Calculations on CrKOF4 (I4, no. 79) with r2SCAN+U yield a largest atomic moment of 0.81 μB, a magnetisation of 0.08 T and a lead of parallel spins over the best other order of 0.0 meV per magnetic atom.

Calculations on Sr2CoH5 (P4/nmm) with r2SCAN yield a net magnetic moment of 0.00 μB/atom.

Calculations on Mo4LaB4 (P42/n, no. 86) with r2SCAN yield a net magnetic moment of 0.00 μB/atom.

With r2SCAN+U, we obtain for ferric arsenate (FeAsO4) (I-4, no. 82) a formation energy of -1.50 eV/atom. When FeAsO4 (P21/c) is measured, the formation enthalpy is -899 kJ/mol (298.15 K, calorimetry).

With r2SCAN+rVV10, we obtain for CsCl-type CsI (Pm-3m) a computed least direct gap of 4.61 eV. Measurements on CsI (Pm-3m) find a band gap of 6.2 eV.

Calculations on vacancy-ordered double perovskite cesium hexachlorotungstate(IV) with PBE yield a largest atomic moment of 1.16 μB, a magnetisation of 0.08 T, a size of the spin polarisation at Fermi level of 100 % and a lead of parallel spins over the best other order of 12 meV per magnetic atom.

Calculations on Ni2Sc7Te2 (Imm2, no. 44) (spin-restricted) with r2SCAN yield a density of 4.82 g/cm³, a cohesive energy of 4.51 eV/atom and a states at Fermi level of 0.817 per eV per atom.

With r2SCAN+U+rVV10, we obtain for calcium ferrite (CaFe2O4) (P21/m, no. 11) a density of 4.23 g/cm³. Experimentally, CaFe2O4 (Pnma) has a density of 4.68 g/cm³.

With r2SCAN+rVV10, we obtain for Rb2PdSb2 (Cmcm) (no spin) a computed band gap of 0.00 eV.

With PBE0, we obtain for CrFe2LiO4 (C2, no. 5) a volume of 9.3 Å³/atom.

Calculations on tetragonal bismuth oxyiodide (P4/nmm, no. 129) with rev-vdW-DF2 yield a density of 7.85 g/cm³ and an energy above competing phases of -54 meV/atom. In the lab, it shows a density of 7.92 g/cm³ (tetragonal, 298 K).

With PBE+U, we obtain for FeMnLi2O4 (C2/c, no. 15) a volume of 9.5 Å³/atom.

Calculations on orthorhombic chromium vanadate with HSE06 yield a computed least direct gap of 3.98 eV.

With r2SCAN, we obtain for Ti3Li5O8 (F222, no. 22) a formation energy of -2.87 eV/atom.

With r2SCAN, we obtain for Pt9Rh3Ru4 (Pm-3m, no. 221) a density of 17.49 g/cm³, an energy above competing phases of 77 meV/atom, a cohesive energy of 5.75 eV/atom and a states at Fermi level of 1.33 per eV per atom.

Calculations on CuLaO3 (Imma, no. 74) with r2SCAN yield a formation energy of -2.27 eV/atom.

With PBE, we obtain for Sc3ZrB4O12 (R32, no. 155) a density of 3.61 g/cm³, an energy above competing phases of 131 meV/atom, a cohesive energy of 6.89 eV/atom and a states at Fermi level of 0.27 per eV per atom.

With PBE, we obtain for Ge3B4O12 (R3, no. 146) a formation energy of -1.99 eV/atom.

With r2SCAN, we obtain for NiCu2ZnSb2 (Pmm2) a net magnetic moment of 0.00 μB/atom.

With r2SCAN, we obtain for FeHg4Se5 (Imm2, no. 44) a volume of 28.0 Å³/atom.

With r2SCAN, we obtain for LuCo4Ge7 (P-43m) a formation energy of -0.09 eV/atom.

With r2SCAN+rVV10, we obtain for TcLi2I6 (C2/m, no. 12) a largest atomic moment of 2.33 μB, a magnetisation of 0.00 T and a lead of parallel spins over the best other order of -11 meV per magnetic atom.

With r2SCAN+rVV10, we obtain for CsTl4F5 (P-1) a net magnetic moment of 0.00 μB/atom.

Calculations on Zn3Au2Na (P6/mmm, no. 191) with r2SCAN yield a volume of 18.1 Å³/atom.

With DD-RSH-CAM, we obtain for β-lithium aluminum hydride a computed excess of the least direct gap over the band gap by DD-RSH-CAM of 0.00 eV.

Calculations on MnNaCs2Cl6 (P4/mmm, no. 123) with r2SCAN+U+rVV10 yield a computed least direct gap of 1.10 eV.

With r2SCAN, we obtain for Sc2Fe2Ir4B (P4/mmm) (remark: the magnetic order is undecided) a net magnetic moment of 0.00 μB/atom.

With HSE06, we obtain for NaGeON (Pca21, no. 29) a computed band gap of 4.61 eV.

With r2SCAN, we obtain for cobalt metastannate (CoSnO3) (R-3, no. 148) a density of 6.61 g/cm³, an energy above competing phases of 88 meV/atom and a cohesive energy of 4.81 eV/atom.

Calculations on GdCmO3 (P-3m1, no. 164) with r2SCAN yield a volume of 14.6 Å³/atom.

With PBE, we obtain for SrP2O3N2 (Pmc21, no. 26) a net magnetic moment of 0.00 μB/atom.

With HSE06 with spin-orbit coupling, we obtain for chalcopyrite lithium indium telluride an excess of the least direct gap over the band gap by HSE06 with spin-orbit coupling of 0.00 eV and a narrowing of HSE06's band gap by spin-orbit coupling of 0.29 eV.